DFT results

Crystal; Symmetry; experiment; Method; Computed E_g (direct) [eV]
NaBiS2; #166; NaBiS2 (alloy, Fm-3m): band gap 1.4 eV (nanostructure, optical absorption); GGA-PBE; 1.62
Li7N2F; #63; -; HSE06; 2.59
Mg3Be2Te5; Cmc21; -; HSE06; 3.54
NaAlS2; #33; -; HSE06; 4.89